Simulation summary

With GGA-PBEsol, we obtain for Li3SbSe4 (I4/mmm) a volume per atom of 20.0 A^3/atom. With GGA-PBEsol, we obtain for Sc2PdSi2 (C2/m) (-1.2% uniaxial strain along [001]) a volume per atom of 16.8 A^3/atom. With r²SCAN+D3(BJ), we obtain for Cl (elemental chlorine) (C2/m) a volume per atom of 28.1 A^3/atom. In the lab, Cl (Cmce) shows a volume of 28.86 Å³/atom (113 K, diffraction). With r²SCAN+D3(BJ), we obtain for RuO4 (ruthenium tetraoxide) (C2/c) (-3% biaxial strain in the (100) plane) a volume per atom of 13.9 A^3/atom. With GGA-PBEsol, we obtain for Si5TaTi4 (P4/mmm) a volume per atom of 14.4 A^3/atom. Calculations on C4H3BrN2 (P21/c) with r²SCAN+D3(BJ) yield a volume per atom of 12.1 A^3/atom. Measurements on C4H3BrN2 (P21/c) find a volume of 12.61 Å³/atom (193 K, diffraction). Calculations on As4Cd2InV (I-4) (-0.75% biaxial strain in the (001) plane) with r²SCAN yield a volume per atom of 26.2 A^3/atom. With r²SCAN, we obtain for Ti4Co3IrAs4 (P-43m) a volume per atom of 15.1 A^3/atom. With PET-OMat-S (machine-learned potential), we obtain for B6Ta2W (R-3m) (-2% uniaxial strain along [11-20]) a volume per atom of 9.0 A^3/atom. Calculations on MoNb11 (Cmmm) with HSE06 yield a volume per atom of 17.6 A^3/atom. Calculations on Ca3Hf4Sb8Sr (R-3m) (at 4 GPa) with GGA-PBEsol yield a volume per atom of 25.8 A^3/atom. With MACE-MPA-0 (machine-learned potential), we obtain for Mg2N4SiSn (I-4) (-2% uniaxial strain along [001]) a volume per atom of 12.6 A^3/atom. Calculations on Ga2AlN3 (P3m1) (-1% biaxial strain in the (0001) plane) with PET-OMat-S (machine-learned potential) yield a volume per atom of 11.2 A^3/atom. Calculations on FeGaMnV (F-43m) with r²SCAN (remark: doubtful) yield a volume per atom of 13.3 A^3/atom. With SCAN, we obtain for rocksalt cadmium(II) telluride (-1.5% biaxial strain in the (110) plane) a volume per atom of 27.4 A^3/atom. In the lab, unstrained CdTe (F-43m) shows a volume of 34.01 Å³/atom (diffraction). Calculations on Ag4Si3 (I4mm) with MACE-MPA-0 (machine-learned potential) yield a volume per atom of 16.7 A^3/atom.